Computed values

VCo3Al2 (space group P4/mmm) was studied in r2SCAN meta-GGA, where its volume equals 12 Å³/atom.

Within PET-MAD-S 1.6 (machine-learned potential), Fr4AuBr3 (space group Cmmm) (remark: without LO-TO splitting) is found to have a highest zone-center phonon frequency of 68 cm-1.

Within DFT (PBEsol), SrRhAl4Si2 (space group P4/mmm) is found to have a phonon-limited resistivity at 300 K of 25 μΩ cm.

ordered BaS0.75Se0.25 (space group Pm-3m) was studied in DFT (PBEsol), where its static dielectric constant equals 15.

Within MACE-MPA-0 (machine-learned potential), CeCuOTe (space group P4/nmm) is found to have a lowest optical phonon at the zone centre (negative if imaginary) of 35.59 cm⁻¹.

Within r2SCAN+D3(BJ), ordered Hf0.5Zr0.5S0.75Se1.25 (space group P3m1) (biaxially strained by -1.5% in the (0001) plane) is found to have a strain normal to the (0001) plane of 0.653 %.

Y2RuP (space group Amm2) was studied in r2SCAN meta-GGA, where its computed band gap equals 0.0 eV.

Zn3V2O8 (space group P-1) was studied in DFT (PBEsol) (remark: without LO-TO splitting), where its highest zone-center phonon frequency equals 894 cm-1.

ordered SrAuAs0.75P0.25 (space group Imm2) (biaxially strained by -0.5% in the (001) plane) was studied in PBE0, where its computed band gap equals 1.3 eV.

KAlSe2 (space group I-42d) was studied in DFT (PBEsol), where its volume equals 28 Å³/atom.

PbHgBr2I2 (space group C2/m) was studied in HSE06+D3(BJ), where its computed band gap equals 2.1 eV.

V7Ge (space group Pm-3) was studied in r2SCAN meta-GGA, where its density of states within about 0.2 eV of the Fermi level equals 0.873 states/eV per atom, its shear modulus (Hill average) equals 92.40 GPa, its Young's modulus (Hill average) equals 239.2 GPa, its elastic constant C11 equals 316.0 GPa, its elastic constant C12 equals 132.6 GPa and its elastic constant C44 equals 92.87 GPa.

Within HSE12, Y2PtNi (space group P4/mmm) is found to have a volume of 20 Å³/atom.

Within HSE06 hybrid DFT, SnSiGe2 (space group R3m) (remark: doubtful) is found to have a computed smallest direct gap of 0.237 eV.

CdAg2VS4 (space group I-4) was studied in HSE06 hybrid DFT (remark: doubtful), where its computed band gap equals 0.7 eV.

Within HSE06+D3, AgNCO (space group Cmcm) is found to have a lattice constant b of 10.82 Å, a lattice constant c of 5.857 Å, a density of 3.910 g/cm³, a mean distance to the nearest neighbour of 1.432 Å and a mean distance from Ag to its 2 nearest neighbours of 2.155 Å. Experiment gives AgNCO (Cmcm) a = 3.88, b = 10.752, c = 5.804 Å (crystal structure redetermination, on the paper's own axes) and a density of 4.107 g/cm³ (orthorhombic, single crystal, X-ray density, X-ray diffraction).

TiGeO4 (space group I-4m2) was studied in HSE06 hybrid DFT, where its computed band gap equals 4.1 eV.

Within vdW-DF2, Hf2PdPt3Au2 (space group C222) is found to have a volume of 18 Å³/atom.

Sb2O2Se (space group I4/mmm) was studied in optB88-vdW, where its computed band gap equals 0.2 eV.

Ag3CuNi2Sn2 (space group Amm2) was studied in HSEsol, where its computed band gap equals 0.0 eV.

Within HSE06 hybrid DFT, Ni6AlSi (space group P4/mmm) (remark: doubtful) is found to have a lowest optical phonon at the zone centre (negative if imaginary) of 151.9 cm⁻¹.

Within MS0, Ba2SrS3 (space group P-3m1) is found to have a hole mass (harmonic mean over directions) of 0.644 m_e.

LaLuS3 (space group Cmcm) was studied in revTPSS, where its mean electron effective mass equals 0.53 m_e.

KLaPo2 (space group P63/mmc) was studied in r2SCAN meta-GGA, where its elastic constant C13 equals 14.35 GPa, its elastic constant C33 equals 37.22 GPa, its elastic constant C44 equals 13.36 GPa, its Poisson's ratio (Hill average) equals 0.260, its longitudinal speed of sound in a polycrystal equals 2.667 km/s and its transverse speed of sound in a polycrystal equals 1.518 km/s.